{"formula": "IrFe₈", "sg": "No. 148", "xc": "r2SCAN", "bulk modulus [GPa]": 188}
{"formula": "BaPdSe₂O₆", "sg": "No. 15", "xc": "HSE06", "computed least direct gap [eV]": 3.79, "computed band gap with spin-orbit coupling [eV]": 3.45, "density [g/cm³]": 4.70, "energy above competing phases [meV/atom]": -18, "measured": "band gap 2.15 eV (powder, diffuse reflectance absorption edge)"}